PdNbHf (P4/nmm), constrained to the HfNbAg lattice / DFT (PBEsol) / phonon-limited basal-plane resistivity at room temperature 27.04 uOhm cm / c-axis resistivity due to electron-phonon scattering at room temperature 28.84 uOhm cm / electron-phonon coupling parameter 0.419 / mean free path le of conduction electrons at room temperature 4.984 nm
AlCuIr₂ (P4mm), constrained to the Ag₂CuAl lattice / TM (remark: doubtful: the cell isn't fully relaxed) / computed bandgap energy 0.00 eV
Ag₅Cr (Cmmm) / DFT (PBEsol) (remark: doubtful: it relaxed to a cell whose proportions differ from the given one's by over 8%) / atomic volume 16.5 Å3/atom
SrHfV2O8 (C2/m), -0.75% uniaxial strain along [001] / r2SCAN meta-GGA / static εr 13.3
TeO₂ (tellurium(IV) oxide) (Fdd2) / DFT (PBEsol) (remark: without LO-TO splitting) / highest Γ-point phonon frequency 702 cm⁻¹; vs experiment: TeO2 (P41212): highest zone-centre phonon 786 cm⁻¹ (at 85 K, by Raman scattering, on a single crystal)
Pt₄ZrMg₂Ge (P4/mmm) / SevenNet-0 (machine-learned potential) (remark: without LO-TO splitting) / highest Γ-point phonon frequency 276 cm⁻¹
Mg2ZrRh4Ge (P4/mmm) / HSE06 hybrid DFT (remark: without LO-TO splitting) / highest Γ-point phonon frequency 356 cm⁻¹
Li₂ZnBr₄ (lithium tetrabromozincate) (P4̄2m) / DFT-LDA / average high-frequency dielectric constant 3.377 / isotropically averaged refractive index n(λ → ∞) 1.838 / double refraction (ne − no) -0.005
Se₂Cl (C2/m) / r²SCAN+D3(BJ) / formation energy -0.17 eV atom⁻¹
CaHfO3 (R3c) / DFT (PBEsol) / lattice constant a 5.606 angstrom / cell parameter along the c axis 14.19 angstrom / ρ 6.877 g cm⁻³ / nearest-neighbor distance averaged over all atoms 2.094 angstrom
Al₂Ga₂BP₅ (R3m) / PET-OMAD-S (machine-learned potential) (remark: without LO-TO splitting) / highest Γ-point phonon frequency 711 cm⁻¹
Al₄CdP₄Se (R3m) / M08-HX / computed bandgap energy 4.38 eV